With DFT (LDA), we obtain for Mg3YTe4 [#65] (remark: doubtful: it includes the strain energy of another functional's geometry) a heat of formation of -0.95 eV per atom.
With DFT-PBEsol, we obtain for Ga3Al2As4Sb [#8] a hole conductivity effective mass (directional harmonic mean) of 0.123 m₀.
With DFT-HSE06, we obtain for Ta5Au [#12] an average volume per atom of 17.9 Å^3/atom.
Calculations on FeCo4Si2 [#166] with PET-OMat-S (machine-learned potential) (remark: without LO-TO splitting) yield an ω_max(Γ) of 371 cm-1.
Calculations on KAgC2N2 [#166] with DFT-r2SCAN yield an effective mass of electrons of 0.80 m₀.
With DFT-PBEsol, we obtain for Co2PdFe4 [I4mm] (+0.8% biaxial strain in the (110) plane) an average volume per atom of 11.7 Å^3/atom.
Calculations on AgPS [#62] (applied [010]–[100] shear of +4.5%) with DFT-HSE06 yield a calculated Eg (direct) of 1.057 eV, an energy difference ΔE with respect to the unstrained lattice of 0.831 meV/atom and a shear stress of 0.271 GPa.
Calculations on Cd4ZnSeTe4 [#160] with AM05 yield a hole conductivity effective mass (directional harmonic mean) of 0.157 m₀.
With DFT-HSE06, we obtain for TiFe3Tl2 [#123] (remark: doubtful: it includes the strain energy of another functional's geometry) a heat of formation of 0.29 eV per atom.
With DFT-HSE06, we obtain for Hf3V4N7 [#12] (in the Hf3Nb4N7 lattice) a DOS within ~0.4 eV of EF of 0.123 states/eV per atom.
With DFT-r2SCAN, we obtain for Zr2CrMnFe2 [#63] (remark: doubtful; without LO-TO splitting) an ω_max(Γ) of 317 cm-1.
Calculations on BaAl2O4 [P6322] (+2.4% biaxial strain in the (0001) plane) with DFT-PBEsol yield an effective mass of electrons of 0.42 m₀.
Calculations on Nb4Mo2Co7 [#160] ((0001)-plane biaxial strain: +3.6%) with DFT-PBEsol yield a total magnetic moment per atom of 0.16 μ_B/atom.
With evGW@r²SCAN, we obtain for N [P63/mmc] a calculated Eg (direct) of 15.18 eV. Experiment gives N2 (Pa-3) an optical gap of 8.5 eV (film, 6 K, VUV absorption).
With rVV10, we obtain for C10H4Bi2S2 [#14] ((001)-plane biaxial strain: +2%) a DOS within ~0.4 eV of EF of 0.114 states/eV per atom, an energy difference ΔE with respect to the unstrained lattice of 2.044 meV/atom and an average in-plane stress (σxx + σyy)/2 (tensile > 0) of 1.116 GPa.
Calculations on Ba2GeO4 (barium orthogermanate) [#40] with DFT-PBEsol (remark: doubtful) yield a hole conductivity effective mass (directional harmonic mean) of 1.611 m₀.
With DFT-HSE06, we obtain for NiAs-type PtSn (applied [11-20]–[1-100] shear of +2.4%) a DOS within ~0.2 eV of EF of 0.295 states/eV per atom and an average vF of 12.37 10⁵ m/s.
Calculations on α-beryllia with DFT-r2SCAN yield an effective mass of electrons of 0.58 m₀.
With MACE-MPA-0 (machine-learned potential), we obtain for Cr2C [Fddd] an average volume per atom of 8.6 Å^3/atom.
Calculations on YIn2As3 [I4/mmm] with SevenNet-l3i5 (machine-learned potential) yield a Hill-averaged shear modulus GH of 19.50 GPa, a Hill Young's modulus EH of 52.72 GPa, an elastic stiffness constant C11 of 92.81 GPa, an elastic stiffness constant C12 of 50.65 GPa, an elastic stiffness constant C13 of 37.25 GPa and an elastic stiffness constant C33 of 97.51 GPa.
With vdW-DF, we obtain for Na2ZnSiSe4 [#82] an effective mass of electrons of 0.24 m₀.
With DFT-PBEsol, we obtain for Cu7Si2 [P-3m1] an a of 4.027 Å, a c lattice constant of 7.432 Å, a density of 7.971 g/cm³ and a ⟨dNN⟩ of 2.428 Å.
With DFT-PBEsol, we obtain for Pt12Ag3Sn [P4/mmm] an average volume per atom of 15.5 Å^3/atom.
With PET-OMAD-S (machine-learned potential), we obtain for pyrochlore Lu2Pt2O7 ((111)-plane biaxial strain: -3.6%) an energy difference ΔE with respect to the unstrained lattice of 36.16 meV/atom and an average in-plane stress (σxx + σyy)/2 (tensile > 0) of -13.41 GPa.